Q: What does PBEsol give for Mn substituting for Re in KReBr6 (R-3) (1 in 4) (remark: doubtful: the average over energy may be far from the value at the Fermi level itself, and can even change the other way)?
A: The density of states within about 0.4 eV of the Fermi level is 0.532 states/eV per atom and the spin polarisation near the Fermi level is 51.88 %.

Task: estimate the HSE06 result for cubic Nb₃Ni (Pm3̄n).
Answer: density of states within about 0.4 eV of the Fermi level 0.826 states/eV per atom

Q: What does r2SCAN give for Sc4InBiO (P21/m)?
A: The density of states within about 0.4 eV of the Fermi level is 0.774 states/eV per atom.

Q: What does vdW-DF3-opt2 give for a neutral La-on-Sn antisite in La2SnGe2 (P4/mbm) (30-atom cell)?
A: The density of states within about 0.4 eV of the Fermi level is 0.536 states/eV per atom.

Task: estimate the PBEsol result for Fe replacing Al (site 1 of 2) in tetragonal RhNiAl₂ (P4/mmm) (1/12 substitution).
Answer: density of states within about 0.4 eV of the Fermi level 0.510 states/eV per atom, spin polarisation near the Fermi level -16.93 %, net spin moment of the cell 3.438 μB and largest spin moment on one atom 2.910 μB

Task: estimate the HSE06 result for a neutral Ge vacancy defect in hexagonal Hf₄AuGeN₂ (P6̄m2) (supercell size: 32 atoms).
Answer: density of states within about 0.4 eV of the Fermi level 0.317 states/eV per atom

Q: What does HSE06 give for cubic YNi₄In (F4̄3m)?
A: The density of states within about 0.4 eV of the Fermi level is 0.496 states/eV per atom.

Q: What does PBEsol give for a neutral Ca vacancy defect in rhombohedral CaCrF₆ (R3̄) (supercell size: 32 atoms)?
A: The density of states within about 0.4 eV of the Fermi level is 0.461 states/eV per atom, the spin polarisation near the Fermi level is 99.87 %, the net spin moment of the cell is 6 μB and the largest spin moment on one atom is 1.634 μB.

Task: estimate the PBEsol result for Ga replacing Si in rhombohedral Co₃Al₃Si (R3̄m) (1/4 substitution).
Answer: density of states within about 0.4 eV of the Fermi level 0.551 states/eV per atom, spin polarisation near the Fermi level 0.45 % and largest spin moment on one atom 0.337 μB

Q: What does r2SCAN+D3(BJ)-ATM give for ScTi2Al4 (I4/mmm)?
A: The density of states within about 0.4 eV of the Fermi level is 0.818 states/eV per atom.

Experiment gives Fe3Ge (Pm-3m) an ordered moment of 2.2 μB (for Fe, by magnetisation measurements).
Q: What does PBEsol give for L12 Fe₃Ge?
A: The density of states within about 0.4 eV of the Fermi level is 0.931 states/eV per atom, the spin polarisation near the Fermi level is -52.17 % and the largest spin moment on one atom is 2.140 μB.

Task: estimate the vdW-DF-C09 result for tetragonal LaIrAl₃ (I4mm).
Answer: density of states within about 0.4 eV of the Fermi level 0.606 states/eV per atom

Q: What does optB88-vdW give for tetragonal La₅InTe₄ (I4/m)?
A: The density of states within about 0.4 eV of the Fermi level is 0.484 states/eV per atom.

Q: What does PBEsol give for a neutral Zn antisite on the Zr site in tetragonal ScZrZn₂ (P4/mmm) (supercell size: 32 atoms)?
A: The density of states within about 0.4 eV of the Fermi level is 0.784 states/eV per atom.

Task: estimate the PBEsol result for Zn substituting for Ga in BaPd3Ga4 (P4/mmm) (1 in 16).
Answer: density of states within about 0.4 eV of the Fermi level 0.456 states/eV per atom

Task: estimate the r2SCAN+rVV10 result for Fe replacing Pd (site 3 of 5) in tetragonal TaPd₁₄Cu (P4/mmm) (1/28 substitution) (remark: doubtful: the average over energy may be far from the value at the Fermi level itself, and can even change the other way).
Answer: density of states within about 0.4 eV of the Fermi level 0.861 states/eV per atom

Q: What does LDA give for Sn replacing Si in Cr3Si-type trimolybdenum silicide (1/8 substitution)?
A: The density of states within about 0.4 eV of the Fermi level is 0.503 states/eV per atom.

Q: What does PBEsol give for Na substituting for Co in B2 CoGa (Pm-3m) (1 in 16)?
A: The density of states within about 0.4 eV of the Fermi level is 0.569 states/eV per atom, the spin polarisation near the Fermi level is 0.45 %, the net spin moment of the cell is 1.061 μB and the largest spin moment on one atom is 0.342 μB.

Q: What does HSE06 give for Ta substituting for Al (next to 3 C) in Al8C3N4 (R-3m) (1 in 24)?
A: The density of states within about 0.4 eV of the Fermi level is 0.102 states/eV per atom.

Task: estimate the PBEsol result for Co replacing Ge in hexagonal Ti₅Ge₃ (P6₃/mcm) (1/12 substitution).
Answer: density of states within about 0.4 eV of the Fermi level 0.820 states/eV per atom

Task: estimate the r2SCAN result for hexagonal Ti₃Se₄ (P6₃/m).
Answer: density of states within about 0.4 eV of the Fermi level 0.595 states/eV per atom

Task: estimate the rVV10 result for trigonal W₃VS₄Te₄ (P3m1) (remark: doubtful).
Answer: density of states within about 0.4 eV of the Fermi level 0.256 states/eV per atom

Q: What does r2SCAN give for Sc replacing Hf (8-fold site) in hexagonal Hf₅Ir₃ (P6₃/mcm) (1/20 substitution)?
A: The density of states within about 0.4 eV of the Fermi level is 0.816 states/eV per atom.

Q: What does PBEsol give for a neutral Ru vacancy defect in tetragonal RuCo₄Ni₂ (I4mm) (supercell size: 35 atoms)?
A: The density of states within about 0.4 eV of the Fermi level is 1.342 states/eV per atom, the spin polarisation near the Fermi level is -42.44 %, the net spin moment of the cell is 37.16 μB and the largest spin moment on one atom is 1.725 μB.

Q: What does MS0 give for a neutral Mg vacancy defect in tetragonal MgGa₆Al (P4/mmm) (supercell size: 32 atoms)?
A: The density of states within about 0.4 eV of the Fermi level is 0.367 states/eV per atom.

Task: estimate the PBEsol result for Ti substituting for Ta in Ta2Pd9Zn (P4/mmm) (1 in 8) (remark: doubtful).
Answer: density of states within about 0.4 eV of the Fermi level 0.216 states/eV per atom

Q: What does TASK give for a neutral C interstitial in ZrNiSi (Imm2) (24-atom cell)?
A: The density of states within about 0.4 eV of the Fermi level is 0.469 states/eV per atom.

Q: What does r2SCAN give for La3Rh7Au2 (C2/m)?
A: The density of states within about 0.4 eV of the Fermi level is 0.731 states/eV per atom.

Q: What does r2SCAN give for a neutral Fe antisite on the Ga site in orthorhombic Mn₃Fe₃Ga₂ (Pmmm) (supercell size: 32 atoms)?
A: The density of states within about 0.4 eV of the Fermi level is 0.615 states/eV per atom, the spin polarisation near the Fermi level is -55.14 %, the net spin moment of the cell is 74.36 μB and the largest spin moment on one atom is 3.531 μB.

Task: estimate the HSE06+D3(BJ) result for Pt substituting for Ta (site 3 of 3) in TaSe2 (P-6m2) (6.25% Pt) (remark: doubtful: the cells may differ in a second way, such as a distortion that only some of them made, so their differences needn't come from the stated change).
Answer: density of states within about 0.4 eV of the Fermi level 0.356 states/eV per atom

Q: What does WC give for Ba replacing Ca in monoclinic ordered Sr₀.₅Ca₀.₅N₂ (C2) (with 11.1% barium)?
A: The density of states within about 0.4 eV of the Fermi level is 0.459 states/eV per atom.

Task: estimate the HSEsol result for orthorhombic Zr₂V₃IrGa₂ (Imm2).
Answer: density of states within about 0.4 eV of the Fermi level 0.537 states/eV per atom, spin polarisation near the Fermi level -3.67 % and largest spin moment on one atom 2.274 μB